Computed values

r2SCAN meta-GGA run on Ba₂La₂MgO₁₂Ti₃ (space group R3̄m) finished: high-frequency dielectric constant ε_∞ (r2SCAN) = 5.32
r2SCAN meta-GGA run on zincblende cadmium telluride (space group F4̄3m) finished: high-frequency dielectric constant ε_∞ (r2SCAN) = 7.49; vs experiment: electronic permittivity = 7.1 (zincblende, 300 K)
r2SCAN meta-GGA run on Zn5Se4S (space group I-4) finished: high-frequency dielectric constant ε_∞ (r2SCAN) = 6.20
r2SCAN meta-GGA run on BiO₉Ta₃ (space group P2₁/m) finished: high-frequency dielectric constant ε_∞ (r2SCAN) = 5.51
r2SCAN meta-GGA run on AsLiO₆W (space group Pna2₁) finished: high-frequency dielectric constant ε_∞ (r2SCAN) = 3.70
r2SCAN meta-GGA run on Ag2In2GeS6 (space group Cc) finished: high-frequency dielectric constant ε_∞ (r2SCAN) = 6.00
r2SCAN meta-GGA run on Sr2ZnS3 (space group Pnma) finished: high-frequency dielectric constant ε_∞ (r2SCAN) = 4.86
r2SCAN meta-GGA run on Bi2P4O13 (space group C2/c) finished: high-frequency dielectric constant ε_∞ (r2SCAN) = 3.14
r2SCAN meta-GGA run on Ga₄O₈Ti (space group C2/m) finished: high-frequency dielectric constant ε_∞ (r2SCAN) = 4.10
r2SCAN meta-GGA run on rock-salt ScN (space group Fm-3m) finished: high-frequency dielectric constant ε_∞ (r2SCAN) = 10.24; vs experiment: ScN (Fm-3m): electronic permittivity = 8.3 (film, spectroscopic ellipsometry)
r2SCAN meta-GGA run on Hg₃S₂Se (space group C2) finished: high-frequency dielectric constant ε_∞ (r2SCAN) = 7.28
r2SCAN meta-GGA run on KAg2NbSe4 (space group Ama2) finished: high-frequency dielectric constant ε_∞ (r2SCAN) = 5.32